DFT results

Formula & Space group & System & experiment & Theory & Remark & Result \\
\hline
SnSiGe2 & I-42d & -3% biaxial strain in the (001) plane & - & BLYP & without LO-TO splitting & highest zone-center phonon 352 cm⁻¹ \\
AsFeRe & P-62m & at p = 10 GPa & - & DFT (PBE) & - & calculated band gap 0.00 eV \\
potassium hexafluorotitanate(IV) (K$_2$TiF$_6$) & P-3m1 & [11-20]–[1-100] shear strain: +3% & - & DFT (PBE) & - & calculated band gap 4.79 eV \\
Rb2MoHgF6 & Fm-3m & - & - & SevenNet-l3i5 (machine-learned potential) & - & volume 23.1 Å³ per atom \\
1T-MoTe2 & P-3m1 & at 1 GPa & - & DFT-LDA & doubtful: it includes the strain energy of another functional's geometry & enthalpy relative to the trigonal prismatic (2H) structure 180.2 meV/atom \\
Al2PAs & R3m & - & - & GW (G0W0 from PBE) & - & calculated band gap 2.09 eV \\
fcc Ir & Fm-3m & - & shear modulus = 208 GPa (293 K), Young's modulus = 517 GPa (polycrystal, annealed), C11 = 580 GPa (single crystal, 300 K), C12 = 242 GPa (single crystal, 300 K) & DFT (PBEsol) & - & density of states within about 0.2 eV of the Fermi level 0.897 states/eV per atom; mean Fermi velocity 8.001 10⁵ m/s; shear modulus (Hill average) 243.6 GPa; Young's modulus (Hill average) 604.3 GPa; elastic constant C11 646.5 GPa; elastic constant C12 258.4 GPa \\
orthorhombic La-123 & - & -3% equibiaxial strain in (001) & - & DFT (PBEsol) & - & density of states within about 0.4 eV of the Fermi level 0.306 states/eV per atom; mean in-plane stress, positive in tension -9.363 GPa \\
CsCl-type cobalt aluminide & - & cell parameters taken from CoFe & unstrained CoAl (B2, Pm-3m): Young's modulus = 294 GPa & DFT (PBE) & - & density of states within about 0.2 eV of the Fermi level 0.418 states/eV per atom; mean Fermi velocity 2.847 10⁵ m/s; shear modulus (Hill average) 116.8 GPa; Young's modulus (Hill average) 289.6 GPa; elastic constant C11 298.8 GPa; elastic constant C12 128.6 GPa \\
Nb2V2CN3 & Imm2 & +3% uniaxial strain along [001] & - & DFT (PBEsol) & - & volume 9.9 Å³ per atom \\
ordered In$_{0.5}$Ga$_{0.5}$P$_{0.25}$Sb$_{0.75}$ & P3m1 & - & - & PET-OMAD-S (machine-learned potential) & - & elastic constant C44 21.38 GPa \\
AsBiP$_2$Sn$_5$Zn & Amm2 & - & - & PET-MAD-S 1.6 (machine-learned potential) & without LO-TO splitting & highest zone-center phonon 393 cm⁻¹ \\